First-principles data

| Compound | Symmetry | System | Method | Remark | Result | observed |
|---|---|---|---|---|---|---|
| cubic BaY3Pd | Pm-3m, no. 221 | - | PBEsol | without LO-TO splitting | highest optical phonon frequency at Γ 195 cm-1 | - |
| trigonal La2O2Se | P-3m1, no. 164 | at 0.5 GPa | revTPSS | - | theoretical lowest direct bandgap 2.550 eV | - |
| rhombohedral CdNi | R-3m, no. 166 | - | MS0 | - | atomic volume 15.1 Å³/atom | CdNi (Fd-3m): volume 15.39 Å³/atom (diffraction) |
| orthorhombic V2TiMoS8 | Pmm2, no. 25 | - | LDA | - | mean density of states in a window of roughly ±0.4 eV centred on E_F 0.569 states/eV per atom; degree of spin polarisation around E_F 7.83 %; maximum spin magnetic moment on a single atom 0.633 μ_B | - |
| tetragonal Hf5Cu | P4/mmm, no. 123 | - | optB88-vdW | doubtful: it includes the strain energy of another functional's geometry | formation energy -0.04 eV/atom | - |
| cubic SrCaAuSb | F-43m, no. 216 | - | PBEsol | - | K_0 47 GPa | - |
| In2GaAl2As5 | I-4m2 | on the lattice of In2GaAl2P5 | TPSSh | - | theoretical E_g 1.74 eV | - |
| tetragonal HfMn3P2 | I4mm, no. 107 | on the lattice of HfTi3P2 | r²SCAN | without LO-TO splitting | highest optical phonon frequency at Γ 308 cm-1 | - |